Computed values

compound & theory & atomic volume [Å³/atom] & lab value \\
\hline
rhombohedral tetraaluminium tricarbide & r2SCAN & 11.5 & volume 11.42 Å³/atom (diffraction) \\